{"compound": "ZrVB2", "space_group": "P4/mmm, No. 123", "method": "PBEsol", "elastic tensor component C13 [GPa]": 67.18, "elastic tensor component C33 [GPa]": 449.7, "elastic tensor component C44 [GPa]": 82.31, "polarization-averaged intraband plasma energy [eV]": 5.834, "intraband plasma energy for polarisation parallel to the basal plane [eV]": 5.779, "intraband plasma energy for polarisation parallel to the c axis [eV]": 5.944}
{"compound": "MgZnSe2", "space_group": "P3m1, No. 156", "method": "PBEsol", "elastic tensor component C13 [GPa]": 37.20, "elastic tensor component C33 [GPa]": 95.70, "elastic tensor component C44 [GPa]": 15.45, "Hill-averaged Poisson ratio": 0.344, "polycrystalline longitudinal sound velocity [km s⁻¹]": 4.362, "isotropic aggregate VS [km s⁻¹]": 2.125}
{"compound": "hcp Hf", "space_group": "P63/mmc", "system": "at 6 GPa", "method": "PBEsol", "elastic tensor component C13 [GPa]": 89.91, "elastic tensor component C33 [GPa]": 237.3, "elastic tensor component C44 [GPa]": 50.19, "Hill-averaged Poisson ratio": 0.311, "polycrystalline longitudinal sound velocity [km s⁻¹]": 3.837, "isotropic aggregate VS [km s⁻¹]": 2.011, "measured": "Hf (P63/mmc) at ambient pressure: C13 = 66.1 GPa (single crystal, 300 K), C33 = 204.4 GPa (single crystal), longitudinal speed of sound = 3671 m/s, or 3.671 km/s; Hf (hcp, P63/mmc) at ambient pressure: Poisson's ratio = 0.26 (298 K), transverse speed of sound = 2000 m/s; Hf (hexagonal, P63/mmc) at ambient pressure: C44 = 55.7 GPa (single crystal, 293 K)"}
{"compound": "strontium disilicide", "space_group": "P-3m1, No. 164", "method": "PBEsol", "elastic tensor component C13 [GPa]": 33.64, "elastic tensor component C33 [GPa]": 68.29, "elastic tensor component C44 [GPa]": 46.96, "polarization-averaged intraband plasma energy [eV]": 3.462, "intraband plasma energy for polarisation parallel to the basal plane [eV]": 3.730, "intraband plasma energy for polarisation parallel to the c axis [eV]": 2.853}
{"compound": "MgPb2S2Se", "space_group": "I4/mmm, No. 139", "method": "PBEsol", "elastic tensor component C13 [GPa]": 21.66, "elastic tensor component C33 [GPa]": 121.8, "elastic tensor component C44 [GPa]": 5.86, "Hill-averaged Poisson ratio": 0.338}
{"compound": "AgAl", "space_group": "P6_3/mmc, No. 194", "method": "PBEsol", "elastic tensor component C13 [GPa]": 70.23, "elastic tensor component C33 [GPa]": 204.4, "elastic tensor component C44 [GPa]": 33.89, "polarization-averaged intraband plasma energy [eV]": 7.144, "intraband plasma energy for polarisation parallel to the basal plane [eV]": 7.289, "intraband plasma energy for polarisation parallel to the c axis [eV]": 6.846}
{"compound": "cristobalite-like germanium(IV) selenide", "space_group": "I-42d, No. 122", "method": "PBEsol", "elastic tensor component C13 [GPa]": 20.90, "elastic tensor component C33 [GPa]": 35.36, "elastic tensor component C44 [GPa]": 21.13, "Hill-averaged Poisson ratio": 0.245, "polycrystalline longitudinal sound velocity [km s⁻¹]": 2.639, "isotropic aggregate VS [km s⁻¹]": 1.534}
{"compound": "alpha-gallia", "method": "PBEsol", "elastic tensor component C13 [GPa]": 130.2, "elastic tensor component C33 [GPa]": 341.2, "elastic tensor component C44 [GPa]": 80.21, "Hill-averaged Poisson ratio": 0.311, "polycrystalline longitudinal sound velocity [km s⁻¹]": 7.349, "isotropic aggregate VS [km s⁻¹]": 3.853, "measured": "Ga2O3 (β, C2/m): Poisson's ratio = 0.295 (298 K, Voigt average of measured single-crystal stiffnesses)"}
{"compound": "InBN2", "space_group": "P-4m2, No. 115", "method": "PBEsol", "elastic tensor component C13 [GPa]": 155.2, "elastic tensor component C33 [GPa]": 429.6, "elastic tensor component C44 [GPa]": 119.3, "Hill-averaged Poisson ratio": 0.278, "polycrystalline longitudinal sound velocity [km s⁻¹]": 7.595, "isotropic aggregate VS [km s⁻¹]": 4.210}
{"compound": "AlTaCN", "space_group": "P3m1", "method": "PBEsol", "elastic tensor component C13 [GPa]": 130.3, "elastic tensor component C33 [GPa]": 350.8, "elastic tensor component C44 [GPa]": 53.01, "polarization-averaged intraband plasma energy [eV]": 2.915, "intraband plasma energy for polarisation parallel to the basal plane [eV]": 3.182, "intraband plasma energy for polarisation parallel to the c axis [eV]": 2.292}
{"compound": "B2NP", "space_group": "I-42d, No. 122", "method": "GFN1-xTB (tight binding)", "elastic tensor component C13 [GPa]": 138.8, "elastic tensor component C33 [GPa]": 442.6, "elastic tensor component C44 [GPa]": 242.8, "Hill-averaged Poisson ratio": 0.171, "calculated Vickers hardness (empirical relation) [GPa]": 30.98, "polycrystalline longitudinal sound velocity [km s⁻¹]": 12.74}
{"compound": "Al2AsP", "space_group": "R-3m, No. 166", "method": "LDA", "elastic tensor component C13 [GPa]": 74.64, "elastic tensor component C33 [GPa]": 153.1, "elastic tensor component C44 [GPa]": 59.47, "Hill-averaged Poisson ratio": 0.289, "polycrystalline longitudinal sound velocity [km s⁻¹]": 6.491, "isotropic aggregate VS [km s⁻¹]": 3.535}
{"compound": "PtCuAl2", "space_group": "P4/mmm", "method": "PBEsol", "elastic tensor component C13 [GPa]": 159.6, "elastic tensor component C33 [GPa]": 184.5, "elastic tensor component C44 [GPa]": 93.21, "polarization-averaged intraband plasma energy [eV]": 7.418, "intraband plasma energy for polarisation parallel to the basal plane [eV]": 7.169, "intraband plasma energy for polarisation parallel to the c axis [eV]": 7.892}
{"compound": "2H-tin(IV) sulfide", "space_group": "P-3m1, No. 164", "method": "PBE+D3(BJ)", "elastic tensor component C13 [GPa]": 13.68, "elastic tensor component C33 [GPa]": 29.82, "elastic tensor component C44 [GPa]": 11.32, "Hill-averaged Poisson ratio": 0.233, "measured": "C33 = 39 GPa (2H (also labelled 1T), trigonal berndtite, single crystal, 295 K, rho*v_L^2 from time-domain Brillouin scattering velocity)"}
{"compound": "delta′-niobium mononitride", "space_group": "P6_3/mmc, No. 194", "method": "PBEsol", "elastic tensor component C13 [GPa]": 181.8, "elastic tensor component C33 [GPa]": 660.7, "elastic tensor component C44 [GPa]": 212.8, "Hill-averaged Poisson ratio": 0.246, "polycrystalline longitudinal sound velocity [km s⁻¹]": 8.546, "isotropic aggregate VS [km s⁻¹]": 4.963, "measured": "NbN (hexagonal epsilon-NbN, P63/mmc): Poisson's ratio = 0.272 (ceramic, 300 K, ultrasonic interferometry), longitudinal speed of sound = 8.77 km/s (ceramic, 300 K, ultrasonic interferometry), transverse speed of sound = 4.91 km/s (ceramic, 300 K, ultrasonic interferometry)"}
{"compound": "Cd3ZnS4", "space_group": "P-4m2, No. 115", "method": "PBEsol", "elastic tensor component C13 [GPa]": 57.99, "elastic tensor component C33 [GPa]": 83.18, "elastic tensor component C44 [GPa]": 28.71, "Hill-averaged Poisson ratio": 0.360, "polycrystalline longitudinal sound velocity [km s⁻¹]": 4.421, "isotropic aggregate VS [km s⁻¹]": 2.069}